When thorium nitride iodide (ThNI) (space group P4/nmm, No. 129) (gap: G0W0, wavelength: 589, thickness: 500) is calculated with G0W0@r2SCAN, the calculated band gap by G0W0 to which the spectrum is moved is 4.19 eV.

Measurements on Ba2YGaTe5 (Cmc21) find a band gap of 1.08 eV (powder, diffuse reflectance). We ran G0W0@r2SCAN on Ba2YGaTe5 (space group Cmc21) (gap: G0W0, wavelength: 589, thickness: 500) and found that its calculated band gap by G0W0 to which the spectrum is moved is 1.56 eV.